DFT results

crystal, space group, system, method, remark, result, measured
Zr2VRe, #166, -, HSE06 hybrid DFT, -, formation energy -0.38 eV atom⁻¹, -
AgHf2Ti, #123, -, DFT (PBEsol), -, formation energy -0.06 eV atom⁻¹, -
Sr6PtAg, Amm2, -, DFT (PBEsol), -, average DOS within approximately ±0.2 eV of the Fermi level 0.817 states/eV per atom; Hill-averaged shear modulus G_H 10.25 GPa; E_VRH 26.20 GPa; Hill-averaged Poisson ratio 0.278; polycrystalline longitudinal sound velocity 2.721 km/s; transverse sound velocity v_t of the polycrystalline aggregate 1.509 km/s, -
VSi2C3, #156, -, DFT (PBEsol), -, magnetic moment per atom 0.05 μB per atom, -
CuInSiS4, #82, -, MS0, -, conduction-band effective mass 0.29 m₀, -
HgAlSeI, #156, -, DD-RSH-CAM, -, theoretical minimum vertical band gap 2.454 eV, -
GaScIn2N4, Cm, -, r2SCAN meta-GGA, -, mean atomic volume 11.6 Å3/atom, -
15R-zinc sulfide, -, +1.5% biaxial strain in the (0001) plane, Stillinger-Weber (force field), -, mean atomic volume 20.0 Å3/atom, "unstrained ZnS (15-layer polytype, R3m): volume = 19.85 Å³/atom (diffraction)"
NaBC, #187, -, PBEsol+D3(BJ), -, theoretical energy gap 0.41 eV, -
Pd5Sn, #12, -3% biaxial strain in the (010) plane, PET-OMat-S (machine-learned potential), -, mean atomic volume 15.7 Å3/atom, -
Al3PSb2, Pmm2, on the lattice of Ga3PSb2, HSE06 hybrid DFT, -, theoretical minimum vertical band gap 1.031 eV, -
LaNbO4, I41/a, -1.5% uniaxial strain along [001], DFT (PBEsol), -, theoretical energy gap 4.10 eV, "unstrained LaNbO4 (monoclinic fergusonite, C2/c): band gap = 4.35 eV (powder, UV-vis diffuse reflectance)"
MgSnCl6, #148, -, MACE-MPA-0 (machine-learned potential), without LO-TO splitting, highest optical phonon frequency at Γ 303 cm⁻¹, -
TiNbC2, #25, -, MACE-MPA-0 (machine-learned potential), doubtful: the cell is unstable against strain in DFT, bulk modulus 285 GPa, -
MgRuCuSi, #216, -, DFT (PBEsol), -, Debye temperature derived from elastic moduli 340.7 K, -
CaMgAu2, #123, -, HSE06 hybrid DFT, -, bulk modulus 63 GPa, -
SrNi2Si2, #139, -, HSE06 hybrid DFT, -, average DOS within approximately ±0.4 eV of the Fermi level 0.423 states/eV per atom, -
Au4S4IBr3, #1, -, optB86b-vdW, doubtful: it includes the strain energy of another functional's geometry, formation energy -0.24 eV atom⁻¹, -
Rh2AlB2, #139, -, r2SCAN meta-GGA, -, mean atomic volume 11.0 Å3/atom, -
TlCu3O2, #3, -, HISS, -, theoretical energy gap 1.24 eV, -
Ga3AlSbAs3, Pmm2, -, DFT (PBEsol), -, conduction-band effective mass 0.03 m₀, -
Cu3AgGe2S4Te2, P1, -, PBE0-1/3+SOC, -, theoretical energy gap 2.35 eV, -
Ga3AlSeS5, #8, -, r2SCAN meta-GGA, -, "density 3.519 g cm⁻³; average distance from each atom to its closest neighbor 2.277 Å; unit-cell edge length a 12.51 Å; lattice parameter b 3.688 Å; lattice parameter c 10.78 Å; ∠(a, c) of the conventional cell 115.5 degrees", -
LaNiO2, P4/mmm, -0.8% biaxial strain in the (001) plane, HSEsol, doubtful, mean atomic volume 12.6 Å3/atom, -
niobium monosulfide, #221, -, rMS-RPBEl, -, theoretical energy gap 0.00 eV, -
boron nitride, #216, +1.5% shear strain between [110] and [001], PBEsol on HSE06 bands + spin-orbit coupling, -, "300 K electron mobility averaged over x, y and z 1229 cm²/Vs; directionally averaged hole mobility at 300 K 412.4 cm²/Vs", "BN (zincblende, F-43m): electron mobility = 200 cm²/(V s) (n-type, highest achieved, donor density 6e16 cm-3); unstrained BN (cubic, F-43m): hole mobility = 500 cm²/(V s) (300 K)"
CaCuTeF, P4/nmm, +0.75% biaxial strain in the (001) plane, LAK, -, theoretical minimum vertical band gap 2.270 eV, -
CaAg2, #74, -, DFT (PBEsol), -, mean atomic volume 22.3 Å3/atom, volume = 23.05 Å³/atom (diffraction)
Y3Fe2Hg, #123, -, HISS, not the ground state; doubtful; without LO-TO splitting, highest optical phonon frequency at Γ 184 cm⁻¹, -
Au3Ni2In, #187, -, PET-OMat-S (machine-learned potential), -, mean atomic volume 16.3 Å3/atom, -
vanadium disulfide, #160, -, r2SCAN+rVV10, -, mean atomic volume 17.6 Å3/atom, -
Ta2MoSi, #40, -, HSE06 hybrid DFT, -, formation energy -0.42 eV atom⁻¹, -